Calculated properties

According to r2SCAN+D3(BJ), CdI2-type VI2 (space group P-3m1) (+3% uniaxial strain along [1-100]) (remark: without LO-TO splitting) has a top zone-centre optical mode of 205 1/cm.
According to EV93, Al2Zn3S5Se (space group R3) has a conduction-band effective mass of 0.26 m0.
At the DFT-r2SCAN level, PdMgBa2 (space group R3m) shows a V/N of 41.2 Å³/atom.
At the HSE06+D3 level, 3R-InSe (-2% uniaxial strain along [1-100]) (remark: without LO-TO splitting) shows a top zone-centre optical mode of 233 1/cm. In experiments on unstrained InSe (gamma (layered), R3m), the highest zone-centre phonon is 227 cm⁻¹ (Raman).
According to DFT-r2SCAN, Pb3HgS4 (space group P4/mmm) has a DOS near EF (about ±0.2 eV) of 0.056 states/eV per atom.
According to vdW-DF-C09, ordered In0.5Ga0.5N (space group P3m1) (at 6 GPa) has a V/N of 13.2 Å³/atom.
According to DFT-r2SCAN, Al2RuW (space group Amm2) has a DOS near EF (about ±0.2 eV) of 0.677 states/eV per atom.
According to DFT-PBEsol, W3Ta2CN4 (space group P-6m2) (on the lattice of Ta2Nb3CN4) has a DOS near EF (about ±0.2 eV) of 0.419 states/eV per atom.
According to WC, Sc2Se2Te (space group Immm) has a reciprocal of the direction-averaged inverse hole effective mass of 0.229 m0.
At the WC level, In5CuY (space group P4/mmm) shows a DOS near EF (about ±0.2 eV) of 0.436 states/eV per atom.
According to DFT-HSE06, ZnCu3 (space group P63/mmc) has a DOS near EF (about ±0.2 eV) of 0.205 states/eV per atom.
According to DFT-r2SCAN, WTiSiGe3 (space group Amm2) has an electrical resistivity at 300 K of 15.0 μΩ-cm.